Calculated properties

Zr3Ge3N8 (Imm2) was studied in r2SCAN+D3(BJ)-ATM, where its volume equals 12.2 Å³/atom.
Within rev-vdW-DF2, hexagonal boron nitride (pressure: 4.5 GPa) is found to have a volume of 8.2 Å³/atom. Experimentally, BN (P63/mmc) at ambient pressure has a volume of 9.04 Å³/atom (diffraction).
Within PET-MAD-S 1.6 (machine-learned potential), Ti3WO8 (P2/m) (pressure: 7.5 GPa) is found to have a volume of 10.3 Å³/atom.
CdMg5O6 (C2/m) was studied in PET-MAD-S 1.6 (machine-learned potential), where its volume equals 10.0 Å³/atom.